DFT results

* Zr4SnC2As in P-6m2: PBEsol bulk modulus B 153 GPa
* NbCoPdSi2 in I-4m2: PBEsol bulk modulus B 205 GPa
* ordered Mg0.5Zn0.5Se in R-3m: PBEsol bulk modulus B 73 GPa
* Ta2V2CN in Imm2: PET-OMat-S (machine-learned potential) bulk modulus B 209 GPa
* hcp K: PBEsol bulk modulus B 4 GPa [expt.: K (Im-3m): bulk modulus = 3.2 GPa (experimental value quoted from Kittel's table)]
* Cs2PbF6 in P-3m1: PET-MAD-S 1.6 (machine-learned potential) bulk modulus B 22 GPa
* Sc4PdAg in Cmmm: PBEsol bulk modulus B 74 GPa
* YCu3Ga2 in Cmmm: PET-MAD-S 1.6 (machine-learned potential) bulk modulus B 105 GPa